CsRbCu2F6 (I422) by r²SCAN (remark: doubtful) -> unit cell dimension a 6.246 angstrom, unit cell dimension c 7.848 angstrom, average distance from each atom to its closest neighbor 2.099 angstrom, shortest center-to-vertex distance in the Cu coordination polyhedron 1.852 angstrom, distance from Cu to its farthest first-shell neighbor 1.962 angstrom
Al₃TiTa₄ (Fmmm, No. 69) by SevenNet-l3i5 (machine-learned potential) -> formation enthalpy -0.22 eV atom⁻¹
V₂Ca₂S₃O₃ (Fmm2, No. 42) by GGA-PBEsol (remark: not the ground state; doubtful: differences from other cells or methods may come from unequal k-meshes, smearings or other settings) -> max. atomic spin moment ms 0.673 Bohr magnetons
Ti5Mo3C2N2 (C2) by optB88-vdW -> electronic DOS in a window of about ±0.4 eV centered on the Fermi energy 0.643 states/eV per atom
LuAlLa₂O₆ (Pm, No. 6) by GGA-PBEsol (remark: doubtful) -> directionally averaged hole effective mass (harmonic mean) 2.004 m_0
RuBaO₃ (P6₃mc, No. 186), +1.5% biaxial strain in the (10-10) plane by GGA-PBEsol -> mean atomic volume 14.6 A^3/atom; vs lab value: unstrained RuBaO3 (R-3m): volume = 13.78 Å³/atom (diffraction)
Ge₂Sn₃ZnO₆ (P4mm, No. 99) by HSE -> theoretical electronic band gap 1.30 eV
Cd₂Pb₂SSe₃ (R3m, No. 160) by GGA-PBEsol (remark: without LO-TO splitting) -> ω_max(Γ) 221 cm-1
Au₂Mg₂Eu (I4/mmm, No. 139) by MACE-MPA-0 (machine-learned potential) -> formation enthalpy -0.64 eV atom⁻¹
IrFe₆Si (R3̄m, No. 166), on the lattice of Fe6IrGa by GGA-PBEsol -> electronic DOS in a window of about ±0.2 eV centered on the Fermi energy 0.811 states/eV per atom, DOS spin polarization near EF -25.28 %, polycrystalline shear modulus in the Voigt-Reuss-Hill approximation 70.73 GPa, Young's modulus (Voigt–Reuss–Hill average) 188.5 GPa, C11 317.2 GPa, C12 126.4 GPa
AgScTe2 (I-42d) by GGA-PBEsol -> formation enthalpy -0.59 eV atom⁻¹
Ta₂TiGe₂ (P4/mbm, No. 127), +6.75% shear strain between [001] and [100] by PET-OMAD-S (machine-learned potential) -> E_strain 26.32 meV per atom, τ 7.815 GPa
Al₃CoNi₂ (P4/mmm, No. 123) by OFR2 -> electronic DOS in a window of about ±0.2 eV centered on the Fermi energy 0.490 states/eV per atom
Ga₂In₃N₂As₃ (Cm, No. 8) by MACE-MPA-0 (machine-learned potential) -> mean atomic volume 20.9 A^3/atom
HfTi₃C₄ (Cmmm, No. 65) by GGA-PBEsol -> formation enthalpy -0.89 eV atom⁻¹
Ge₃Si₃C₄ (Imm2, No. 44) by r²SCAN+D3(BJ) (remark: doubtful: it includes the strain energy of another functional's geometry) -> formation enthalpy 0.29 eV atom⁻¹
Ru₂FeNb₃Ti₆ (Cmmm, No. 65), -3% uniaxial strain along [100] by r²SCAN -> mean atomic volume 15.7 A^3/atom
Sr₂TeSe₂ (I4/mmm, No. 139), at 3 GPa by GGA-PBEsol -> directionally averaged hole effective mass (harmonic mean) 0.453 m_0
Ca₂Cs₄Cl₄IBr₃ (Amm2, No. 38) by GGA-PBEsol (remark: doubtful) -> directionally averaged hole effective mass (harmonic mean) 1.586 m_0
TiNi4In3 (I4/mmm) by GGA-PBEsol -> formation enthalpy -0.27 eV atom⁻¹
Mn₃Ta₂Hf (I4/mmm, No. 139), I4/mmm order with 67% unlike pairs by MS-PBEl -> magnetic moment 0.00 μ_B/atom
Pt₆Rh₂CoSc₃ (C2/m, No. 12), -3.6% biaxial strain in the (001) plane, other dimensions held by r²SCAN (remark: doubtful) -> E_strain 68.73 meV per atom
NbTaCr₂C₄ (Imma, No. 74), Imma order with 46% unlike pairs by optPBE-vdW (remark: doubtful: it includes the strain energy of another functional's geometry) -> energy relative to the P2/m ordering 14.21 meV per atom
FeNbTi₃ (C2/m, No. 12), at 6 GPa by GGA-PBEsol -> mean atomic volume 14.4 A^3/atom